DFT results

When CoSbS (P213) is calculated with DFT (PBEsol), the volume is 15.9 Å³/atom. In experiments on CoSbS (Pmn21), the volume is 17.15 Å³/atom (diffraction).
We ran DFT-LDA on NbNi (Pmma) and found that its volume is 13.5 Å³/atom.